Computed values

## CuSnO2 (P4/nmm)
rVV10 results
unit cell dimension a: 3.869 Å
lattice constant c: 8.147 Å
calculated density: 5.836 g/cm^3
⟨dNN⟩: 2.049 Å

## trigonal TiS2 (P-3m1, #164), with the lattice vectors of SnS2
PBE+D3(BJ) results
calculated band-gap energy: 0.25 eV
experiment: TiS2 (P-3m1): band gap = 0.3 eV (give or take 0.1, an indirect gap, at an unstated temperature, by angle-resolved photoemission, on a nearly stoichiometric sample)

## monoclinic W2MoS3Se3 (Cm, #8)
optB88-vdW results
volume: 19.8 A^3/atom

## trigonal MgCd5S6 (P31m, #157), under uniaxial strain of +3% in the [0001] direction, other dimensions fixed
DFT-r2SCAN results
electron band mass: 0.18 m_e